* NaBr (P63/mmc), started as P-62m: GGA-PBE energy relative to the CsCl type structure -93.03 meV/atom, shear modulus (Hill average) 8.75 GPa, Young's modulus (Hill average) 22.74 GPa, Poisson's ratio (Hill average) 0.300, longitudinal speed of sound in a polycrystal 3.167 km/s, transverse speed of sound in a polycrystal 1.694 km/s [measured: NaBr (Fm-3m): transverse speed of sound = 1.885 km/s (298 K); NaBr (cubic, Fm-3m): Young's modulus = 28 GPa (293 K, polycrystalline average calculated from single-crystal elastic data); NaBr (rock salt, Fm-3m): shear modulus = 11.71 GPa (300 K, Hill average of single-crystal elastic constants, ultrasonic pulse), Poisson's ratio = 0.267 (300 K, Hill average of single-crystal constants, ultrasonic pulse), longitudinal speed of sound = 3.33 km/s (300 K, Hill average of single-crystal elastic constants, ultrasonic pulse)]
* B19 PtTi (Pmma, orthorhombic): r²SCAN (remark: doubtful: it includes the strain energy of another functional's geometry) energy relative to the CsCl type structure -159.4 meV/atom